Simulation summary

Cs3In2Br9 (P6_3/mmc) was studied in HSE06, where its calculated minimum direct band gap equals 3.43 eV.

Within HSE06+D3, Rb2(NO2)Cl (Pmc21) is found to have a calculated minimum direct band gap of 4.58 eV, a theoretical density of 3.27 g/cm3 and a decomposition energy ΔEd (compound minus competing phases) of 19 meV atom⁻¹.

Within r2SCAN+rVV10, Rb2K2CdP2 (R-3m) is found to have an enthalpy of formation of -0.44 eV atom⁻¹.

Within HSE06, defect chalcopyrite zinc aluminum selenide is found to have a mean atomic volume of 24.4 Å3/atom. Experiment gives ZnAl2Se4 (I-4) a volume of 23.58 Å³/atom (diffraction).

HfNb2BiH (Ama2) was studied in r2SCAN with spin-orbit coupling, where its Fermi-surface-averaged spin splitting in r²SCAN equals 22 meV.

SrAlGeH (P3m1) (temperature: 300) was studied in self-consistent phonons (a learned potential corrected by r2SCAN, on DFT's structure as the potential relaxed it when warm), where its static ω_min in the supercell (SCPH, r2SCAN-corrected ML potential, T = 300 K) equals 47 cm^-1, its static ω of the softest cell-doubling phonon (T = 300 K, SCPH, r²SCAN-corrected ML potential) equals 79 cm^-1, its static frequency of the lowest Γ-point optical phonon at 300 K from SCPH with an r2SCAN-corrected potential equals 119 cm^-1, its static frequency of the lowest zone-center optical phonon, if polar, at 300 K (SCPH, r2SCAN-corrected potential) equals 119 cm^-1, its degree of anharmonicity at 300 K (SCPH, machine-learned potential corrected to r2SCAN) equals 0.31 and its SCPH lattice vibrational free energy at 300 K (r2SCAN-corrected machine-learned force field) equals 31.4 meV atom⁻¹.

ScZrN2 (R-3m) was studied in r2SCAN, where its mean atomic volume equals 11.7 Å3/atom.

potassium hexachloroplumbate (K2PbCl6) (P-31m) was studied in the Bethe-Salpeter equation (on r2SCAN's bands), where its BSE-calculated electron–hole binding energy of the lowest-lying spin-singlet exciton equals 1.971 eV and its E(S1) − E(T1) equals 231.3 meV.